Calculated properties

SnCdO2 (space group P4mm, no. 99) was studied in PBE+D3(BJ) (remark: without LO-TO splitting), where its highest zone-center phonon equals 464 cm-1.
Within PBE+D3(BJ), Mo2S3Se (space group P3m1) (-1.5% uniaxial strain along [1-100]) (remark: without LO-TO splitting) is found to have a highest zone-center phonon of 464 cm-1.
AlMoN2 (space group P-3m1, no. 164) was studied in LDA (remark: without LO-TO splitting), where its highest zone-center phonon equals 740 cm-1.
B3BiAsSb (space group P3m1, no. 156) was studied in GGA-PBE (remark: without LO-TO splitting), where its highest zone-center phonon equals 642 cm-1.
Within GGA-PBE, InGaAsSb (space group R3m, no. 160) (remark: without LO-TO splitting) is found to have a highest zone-center phonon of 207 cm-1.
WC-type molybdenum mononitride (space group P-6m2, no. 187) (-1% uniaxial strain along [1-100]) was studied in LDA (remark: without LO-TO splitting), where its highest zone-center phonon equals 534 cm-1.
Within r²SCAN, zinc-blende SiGe (at 6 GPa) (remark: without LO-TO splitting) is found to have a highest zone-center phonon of 441 cm-1. Experiment gives Si0.5Ge0.5 (diamond-type random alloy, Fd-3m) a highest zone-centre phonon of 490 cm⁻¹ (film, 300 K, Raman scattering).
A free-standing 2D crystal of MoSSe was studied in LDA (remark: without LO-TO splitting), where its highest zone-center phonon equals 446 cm-1.